DFT results

According to PBEsol, B2 N1 P1 [Pmc2_1, #26] (remark: doubtful) has a static relative permittivity of 10.8.
At the PBEsol level, Ga5 In3 P8 [P3m1, #156] shows a V/N of 22.0 Å^3/atom.
According to r2SCAN, A15 Mo3Ga has a ΔH_f of -0.19 eV atom⁻¹. As measured, it has a formation enthalpy of -66.4 kJ/mol (powder, high-temperature direct synthesis calorimetry).
According to Stillinger-Weber (force field), Cd1 Te3 Zn2 [P3m1, #156] (P = 1.5 GPa) has a lowest zone-centre optic mode frequency (negative when imaginary) of 46.35 cm^-1.